## ordered In0.125Al0.875P in R3m, No. 160
PBEsol results
density ρ: 2.720 g/cc
average nearest-neighbor distance: 2.374 angstrom
lattice parameter along the a axis: 3.903 angstrom
lattice parameter c: 76.54 angstrom
mean bond length between the In site and its 4 nearest neighbours: 2.486 angstrom

## calcium lead zirconium oxide (CaPbZr2O6) in P4/mmm, No. 123
PBEsol results
density ρ: 6.262 g/cc
average nearest-neighbor distance: 2.217 angstrom
lattice parameter along the a axis: 4.114 angstrom
lattice parameter c: 8.238 angstrom
mean bond length between the Zr site and its 6 nearest neighbours: 2.058 angstrom

## lead germanide (PbGe) in F-43m, No. 216
r2SCAN results
density ρ: 7.283 g/cc
average nearest-neighbor distance: 2.747 angstrom
lattice parameter along the a axis: 6.343 angstrom
mean bond length between the Pb site and its 4 nearest neighbours: 2.747 angstrom

## SnSe (tin monoselenide) in P4_2/mmc, No. 131
r2SCAN results
density ρ: 5.432 g/cc
average nearest-neighbor distance: 2.808 angstrom
lattice parameter along the a axis: 3.840 angstrom
lattice parameter c: 8.194 angstrom
mean bond length between the Sn site and its 4 nearest neighbours: 2.808 angstrom
measured: SnSe (Pnma): density = 6.18 g/cm³ (theoretical (fully dense) density)

## NbPtSe2Te2 in P2/m, No. 10
rev-vdW-DF2 results
density ρ: 7.692 g/cc
average nearest-neighbor distance: 2.641 angstrom
lattice parameter along the a axis: 6.092 angstrom
b lattice parameter: 3.714 angstrom
lattice parameter c: 6.704 angstrom
conventional unit cell angle β: 93.77 degrees

## tin zinc oxide (SnZnO2) in P3m1, No. 156
PBEsol results
remark: doubtful
density ρ: 6.054 g/cc

## MnFePt6 intermetallic in Fm-3m, No. 225
PBE results
density ρ: 17.68 g/cc
average nearest-neighbor distance: 2.771 angstrom
lattice parameter along the a axis: 7.837 angstrom
mean bond length between the Pt site and its 12 nearest neighbours: 2.771 angstrom

## ordered CdSe0.2Te0.8 in C2/m, No. 12
PBE results
density ρ: 6.926 g/cc
average nearest-neighbor distance: 2.937 angstrom
lattice parameter along the a axis: 14.27 angstrom
b lattice parameter: 4.231 angstrom
lattice parameter c: 10.53 angstrom
conventional unit cell angle β: 119.7 degrees

## HfZrGe2Si2 in C2, No. 5
PBE results
density ρ: 7.558 g/cc
average nearest-neighbor distance: 2.694 angstrom
lattice parameter along the a axis: 5.179 angstrom
b lattice parameter: 8.818 angstrom
lattice parameter c: 5.220 angstrom
conventional unit cell angle β: 119.7 degrees

## lutetium indium nitride (Lu3InN4) in Cmmm, No. 65
PBEsol results
density ρ: 11.13 g/cc
average nearest-neighbor distance: 2.329 angstrom

## MgCr2O4 in Fd-3m
PBE results
remark: not the ground state
density ρ: 4.274 g/cc
average nearest-neighbor distance: 2.000 angstrom
lattice parameter along the a axis: 8.423 angstrom
mean bond length between the Mg site and its 4 nearest neighbours: 1.995 angstrom
measured: density = 4.4 g/cm³ (spinel), a = 8.333 Å (picrochromite, spinel, 299 K, X-ray diffraction)

## indium gallium aluminum selenide (InGa2AlSe6) in R3, No. 146
PBEsol results
density ρ: 5.697 g/cc
average nearest-neighbor distance: 2.540 angstrom
lattice parameter along the a axis: 6.561 angstrom
lattice parameter c: 17.71 angstrom
mean distance between the Se site and its first-shell neighbors: 2.600 angstrom

## LaGa2 intermetallic in P6/mmm, No. 191
PBEsol results
density ρ: 6.676 g/cc
average nearest-neighbor distance: 2.744 angstrom
lattice parameter along the a axis: 4.274 angstrom
lattice parameter c: 4.378 angstrom
mean bond length between the Ga site and its 3 nearest neighbours: 2.467 angstrom
measured: a = 4.313, c = 4.415 Å (diffraction)

## mercury indium gallium telluride (HgInGaTe4) in Ama2, No. 40
PBEsol results
density ρ: 6.468 g/cc
average nearest-neighbor distance: 2.699 angstrom
lattice parameter along the a axis: 8.630 angstrom
b lattice parameter: 8.621 angstrom
lattice parameter c: 12.36 angstrom

## tungsten titanium vanadium oxide (WTi2VO8) in Pmmm, No. 47
PBE results
density ρ: 5.869 g/cc
average nearest-neighbor distance: 1.969 angstrom
lattice parameter along the a axis: 2.924 angstrom
b lattice parameter: 6.598 angstrom
lattice parameter c: 6.724 angstrom
mean bond length between the Ti site and its 6 nearest neighbours: 1.985 angstrom

## silver copper iodide (Ag3CuI4) in P-43m, No. 215, +2.4% biaxial strain in the (110) plane
PBE results
density ρ: 5.328 g/cc
average nearest-neighbor distance: 2.750 angstrom
smallest first-neighbour distance of silver: 2.883 angstrom
longest Ag–X distance (X = first-shell neighbor): 2.893 angstrom
lattice strain perpendicular to the (110) planes: -2.515 %